DFT results

In experiments on KCuO (I-4m2), the volume is 19.82 Å³/atom (diffraction). DFT (PBE) gives KCuO (space group Cmcm, #63) a volume of 22.4 Å³ per atom.

DFT (r2SCAN) gives ScNi$_2$B$_2$ (space group C2/c, #15) a volume of 11.0 Å³ per atom.

DFT (r2SCAN) predicts that ZrNTe (space group R$\bar{3}$m, #166) has a magnetic moment of 0.00 μB per atom.

DFT (r2SCAN) gives LaOs$_2$B$_2$ (space group Fddd, #70) a density of 11.68 g/cm³, a cohesive energy of 7.03 eV/atom and a states at Fermi level of 0.31 per eV per atom.

DD-r2SCANH with spin-orbit coupling predicts that K$_2$LaIO$_6$ (space group P$\bar{3}$1c, #163) has an excess of the least direct gap over the band gap by DD-r2SCANH of 0.00 eV.

DFT (r2SCAN) predicts that MgFeO$_3$ (space group R3, #146) has a formation energy of -2.03 eV per atom.

DFT (r2SCAN) gives CoAlWO6 (space group P312) a volume of 9.3 Å³ per atom.

the RPA on the volume (on PBEsol's orbitals) predicts that Li$_4$AlSbO$_6$ (space group C2, #5) has a volume by the RPA of 8.90 Å³ per atom.

r2SCAN+U gives Cs$_2$NiCoO$_4$ (space group Cmc2$_1$, #36) a magnetic moment of 0.00 μB per atom.

r2SCAN+U gives Cs$_3$MnF$_5$ (space group P6$_3$/mcm, #193) a magnetic moment of 0.00 μB per atom.

r2SCAN+rVV10 predicts that PbIF (lead fluoride iodide) (space group P4/nmm, #129) has a density of 7.43 g/cm³, an energy above competing phases of -18 meV/atom and a cohesive energy of 3.50 eV/atom.

DD-r2SCANH with spin-orbit coupling gives RbYO$_2$ (space group R$\bar{3}$m, #166) a computed band gap of 6.52 eV.

DFT (PBEsol) predicts that La$_2$ReO$_6$ (space group P2$_1$/c, #14) (remark: the magnetic order is undecided) has a magnetic moment of 0.11 μB per atom.

DFT (r2SCAN) gives Na$_3$YO$_3$ (space group Pm$\bar{3}$m, #221) a density of 3.41 g/cm³, an energy above competing phases of 20 meV/atom and a cohesive energy of 4.57 eV/atom.

hybrid DFT (HSE06) predicts that Ba5Cu2Sb2Te3 (space group R-3m) has a computed band gap of 0.97 eV.

DFT (r2SCAN) gives Sr2ZnTeO6 (space group P21/c) a shear modulus of 54 GPa and a Young's modulus of 142 GPa.